Simulation summary

## CeSi (P4/mmm)
DFT-r2SCAN results
largest atomic magnetic moment: 0.83 μB
Js: 0.00 T
magnitude of the spin polarisation P at the Fermi energy: 0.0 %
magnetic energy difference ΔE = E_other − EFM (lowest-energy other order): -28.7 meV per magnetic atom
measured: CeSi (orthorhombic FeB-type, Pnma): saturation moment per atom 0.875 μB (single crystal)

## Rb₂Ag₂SnTe₄ (P2/c)
r²SCAN+rVV10 results
cell volume per atom: 34.4 Å³ per atom

## Pa₂AsSe (R-3m)
DFT-r2SCAN results
cell volume per atom: 23.9 Å³ per atom

## HfIrH (Cmcm)
DFT-r2SCAN results
mass density: 16.04 g/cm^3
formation energy with respect to competing phases: 81 meV/atom
E_coh: 5.92 eV/atom
electronic DOS g(EF): 0.34 per eV per atom